Crystal & Space group & Case & Functional & Remark & Result & measured \\
\hline
Pb3CdSeTe3 & Amm2 & (010) surface, 8.8 Å film & HISS & - & calculated band gap 1.65 eV & - \\
VSe5 & Cmcm & sheet, 1 layer & MS-B86bl & doubtful: it includes the strain energy of another functional's geometry & formation energy -0.35 eV per atom & - \\
S₆TiZr₂ & C2/m, no. 12 & sheet, 1 layer & PET-MAD-S 1.6+D3(BJ) (machine-learned potential) & - & formation energy -1.69 eV per atom & - \\
BaF₈Sn₂V & P1̄, no. 2 & (0 1 0) facet, 5.5 Å film & r2SCAN & - & electron affinity 2.17 eV & - \\
Co₂LaPt₂Si & Cmmm, no. 65 & - & OFR2 & - & net magnetic moment 0.32 μB per atom & - \\
S₅TaTeZr₂ & Cm, no. 8 & - & r2SCAN+D3(BJ) & - & calculated band gap 0.00 eV & - \\
Pb2HfTiO6 & Cm & neutral Pb interstitial, 30-atom cell & r2SCAN & doubtful: the cell, or its vacuum, may be too small for this result & largest shift of a host atom 1.796 Å & - \\
AsRhS & Pca2₁, no. 29 & (0 1 0) facet, 5.8 Å film & LDA & doubtful: it includes the strain energy of another functional's geometry & surface energy 1.61 J/m² & - \\
Hf₂N₆Ti₃V & Pm, no. 6 & neutral antisite vanadium on the Ti sublattice (site 1 of 3), 24-atom cell & PBEsol & doubtful: it relaxed to a cell whose proportions differ from the given one's by over 8% & density of states within about 0.4 eV of the Fermi level 0.491 states/eV per atom; spin polarisation near the Fermi level 11.31 %; net spin moment of the cell 2.17 μB; largest spin moment on one atom 0.819 μB & - \\
CsKPSbZn₂ & C2/m, no. 12 & - & r2SCAN & - & mean distance from Sb to its 3 nearest neighbours 2.609 Å; mean distance from P to its 3 nearest neighbours 2.375 Å & - \\
BiCuO₃ & P2₁/c, no. 14 & (0 0 1) facet, 16.7 Å film & PBEsol & - & surface energy 0.36 J/m² & - \\
Hf₄Rh₃Zn & I4/mmm, no. 139 & Ir substituting for Rh (14-fold site), 1 in 12 & PBEsol & - & density of states within about 0.4 eV of the Fermi level 0.728 states/eV per atom & - \\
ClCrS & P3m1, no. 156 & - & HLE17 & - & net magnetic moment 1.00 μB per atom & - \\
Ti2NbGe2 & P4/mbm & (100) surface, 10.2 Å film & HSEsol & doubtful: it includes the strain energy of another functional's geometry & surface energy 2.75 J/m² & - \\
NiPt₂ & I4/mmm, no. 139 & (1 0 0) facet, 4.1 Å film & HSE06 & - & density of states within about 0.2 eV of the Fermi level 0.281 states/eV per atom; spin polarisation near the Fermi level -8.78 %; largest spin moment on one atom 1.466 μB & - \\
C₂NTi₃ & Immm, no. 71 & (0 1 0) facet, 10.6 Å film & HSE06 & - & work function 3.59 eV & - \\
Ag7Al & I4/mmm & (100) surface, 6.1 Å film & PBEsol & - & calculated band gap 0.00 eV & - \\
O₃U & P2₁2₁2₁, no. 19 & - & HISS & - & calculated band gap 5.00 eV & O3U (Pm-3m): band gap = 2.17 eV (experimental value quoted from Idriss) \\
IrW & P4/mmm, no. 123 & (1 1 0) facet, 11.7 Å film & r2SCAN+SOC & - & surface energy 3.67 J/m² & - \\
Sn4Sb3Te & Cmmm & neutral Sb interstitial, 32-atom cell, from the pure elements & HSE06 & doubtful: it includes the strain energy of another functional's geometry & formation energy 1.49 eV & - \\
AlCNbZr & P6̄m2, no. 187 & - & PBEsol & - & formation energy -0.65 eV per atom & - \\
Au₃Cu₇ & P1̄, no. 2 & - & HSE12 & - & density of states within about 0.4 eV of the Fermi level 0.207 states/eV per atom & - \\
Al₄GaN₅ & Cm, no. 8 & neutral N vacancy defect (site 5 of 5), 50-atom cell & PBEsol & doubtful: the moment doesn't fit the electron count, so bands are partly filled on this k-mesh & net spin moment of the cell 0.567 μB; largest spin moment on one atom 0.024 μB & - \\
Pd2NiAu & R-3m & - & r2SCAN+rVV10 & - & density of states within about 0.2 eV of the Fermi level 0.564 states/eV per atom; mean Fermi velocity 5.308 10⁵ m/s; spin polarisation near the Fermi level -48.71 %; largest spin moment on one atom 1.160 μB & - \\
Heusler AlAu₂Sc & - & (1 1 0) facet, 4.6 Å film & r2SCAN & - & work function 4.08 eV & - \\
As₂B₂GaN & P3m1, no. 156 & neutral B vacancy defect (next to 1 N), 54-atom cell & r2SCAN & - & calculated gap between filled and empty levels 0.000 eV & - \\
GaMg₂O₆Pt & R3, no. 146 & neutral Pt vacancy defect, 40-atom cell & HSE06 & doubtful: the run may have ended in a false, metastable or unconverged electronic or spin state & density of states within about 0.4 eV of the Fermi level 0.243 states/eV per atom & - \\
TiTaCr4 & F-43m & neutral Ti-on-Cr antisite, 24-atom cell & LAK & - & density of states within about 0.4 eV of the Fermi level 0.520 states/eV per atom & - \\
As₃MgP & Pc, no. 7 & - & evGW0@r2SCAN & - & calculated band gap 0.80 eV & - \\
Fe₂MoPt₃ & P4/mmm, no. 123 & (1 1 0) facet, 7.6 Å film & LDA & doubtful: it includes the strain energy of another functional's geometry & surface energy 3.08 J/m² & - \\
Au₆NiPd & I4/mmm, no. 139 & (1 0 0) facet, 8.1 Å film & PBEsol & - & work function 5.26 eV & - \\
full-Heusler NiRh₂Sn & - & - & r2SCAN & doubtful: the average over energy may be far from the value at the Fermi level itself, and can even change the other way & spin polarisation near the Fermi level -67.77 % & - \\